Calculated properties

Nb₅Mn₃(100) surface (P4/mmm), Nb₃Mn termination above Nb₂Mn₂ | r2SCAN | electron work function 4.07 eV
ZrVO₄(111̄) surface (P2/c), O termination above 2 O | r2SCAN+U | energy of occupied surface states above the valence band maximum 0.11 eV | mean of the two principal surface stresses (tension positive) 3.2 N/m
9R-BaRuO₃ | r2SCAN | magnetic moment 0.13 μB/atom; vs expt.: BaRuO3 (3C cubic perovskite, Pm-3m): saturation moment per atom 0.16 μB
Ga5As3Se3 (Pmm2), As on Se's site, site 2h at 0.5 0.35 0.28, in the growth that favours it most | r2SCAN+rVV10 with HSE06 band edges (remark: further charges may be stable) | defect formation energy E^f for a mid-gap Fermi level 0.43 eV
FeSnRuO₆(001) surface (P4₂nm), FeO₂ termination above RuO₂ and, on the other side, SnO₂ termination above RuO₂ | r2SCAN | averaged surface energy E_surf 1.79 J m⁻² | mean direction-averaged surface stress (tensile positive) 1.9 N/m
rutile TiO₂(110) surface, O termination above Ti₂O₂ | r2SCAN | computed band gap energy at the crystal face 2.07 eV
wurtzite BeO (P6₃mc), S_O defect | r2SCAN with HSE06 band edges (remark: further charges may be stable) | emission FWHM at 300 K for electron capture in charge state +1 0.91 eV
VS(100) surface (Cmcm), S termination above V, from the bulk band edges | HSE06 | ionization energy 5.68 eV
Y3Ru4Al12 (P63/mmc), (0001) surface, ending in Y3Al4 over 3 Al | r2SCAN | electron work function 3.95 eV
HfS₂ (P6₃/mmc), N_S defect | r2SCAN+rVV10 with HSE06 band edges (remark: further charges may be stable) | E(−1/0) - E_VBM 0.11 eV | E_CBM - E(−1/0) 1.77 eV
ordered Cd₀.₇₅Zn₀.₂₅O (Pmn2₁), V_Zn defect, at the allowed chemical potentials that minimize its formation energy | r2SCAN with HSE06 band edges (remark: further charges may be stable) | E_form at the VBM (q = +4) 3.78 eV | E_form at the VBM (q = +2) 3.33 eV | E_form at the VBM (q = +1) 4.04 eV | E_form at the VBM (q = 0) 4.58 eV | E_form at the VBM (q = -1) 5.61 eV | E_form at the VBM (q = -2) 6.75 eV
Ga₄GeSb₂Te (I4̄2m), O_Sb defect, at the allowed chemical potentials that minimize its formation energy | r2SCAN+rVV10 with HSE06 band edges | E_form at the VBM (q = +1) 2.17 eV | E_form at the VBM (q = -1) 2.76 eV | E_form at the VBM (q = -2) 4.19 eV | E_form at the VBM (q = -3) 5.04 eV
Ba₃CaRuO₆(011̄2) surface (R3̄c), O termination above BaCa, from the bulk band edges | r2SCAN | EA 2.22 eV
Er (P63/mmc), dilute Sc solute | r2SCAN (remark: it replaces Er; 4f moments left out) | solution energy relative to the elemental solute 0.09 eV | dissolution enthalpy under solute-saturated conditions 0.09 eV | volume change -6.4 Å³ per solute atom | impurity magnetic moment 0.6 μB
CO₂(101) surface (P4₂/mnm), O termination above C, from the bulk band edges | r2SCAN+rVV10 | ionization energy 9.01 eV
ordered Hf₀.₅Zr₀.₅O₂ (Pc), nearest-neighbor Si_Hf–La_Hf pair, chemically ordered alloy | PBE0 (remark: La_Hf–Si_Hf(-1) can rearrange into a lower defect; some electrons of La_Hf–Si_Hf(-3) may be the host's own) | E(−3/−1) - E_VBM 5.64 eV
Sn3WO6 (C2/c), (001) surface, ending in O over Sn, from the bulk band edges | HSE06 | EA 3.65 eV
scheelite-type CaMoO₄ (I4₁/a), V_O defect | DD-RSH-CAM (remark: further charges may be stable) | E(+1/+2) - E_VBM 3.29 eV | E_CBM - E(+1/+2) 3.51 eV | E(0/+1) - E_VBM 4.69 eV | E_CBM - E(0/+1) 2.12 eV
InP, Hf diffusing interstitially, 4+ charge state | r2SCAN | ΔE_m for 3D migration 2.47 eV
Rb₂SrThS₄ (P2/m), V_Sr defect, at the allowed chemical potentials that minimize its formation energy | r2SCAN+rVV10 with HSE06 band edges (remark: further charges may be stable) | E_form at the VBM (q = +4) 0.89 eV | E_form at the VBM (q = +3) 0.79 eV | E_form at the VBM (q = +2) 1.02 eV | E_form at the VBM (q = +1) 2.14 eV | E_form at the VBM (q = 0) 2.97 eV | E_form at the VBM (q = -1) 3.74 eV
Tl₃TeCl₇ (Cm) | r2SCAN+rVV10 | exfoliation energy (E_exf) 17.9 meV/Å² | energy per atom required to isolate a layer from the bulk 82 meV atom⁻¹ | exfoliation energy without layer relaxation 31.7 meV/Å² | exfoliation energy relative to a lower-energy bulk stacking 18.1 meV/Å²
CaRh₂Sn₂(101) surface (P4/nmm), a half layer of Ca termination above RhSn | r2SCAN | electron work function 3.53 eV
BaMgBiF(101) surface (P4/nmm), Ba termination above MgF, from the bulk band edges | HSE06 | EA 1.47 eV
L12 MnZn3 (Pm-3m), (111) surface, ending in MnZn3 over MnZn3 | r2SCAN | local moment on the manganese atoms nearest the surface 4.00 μB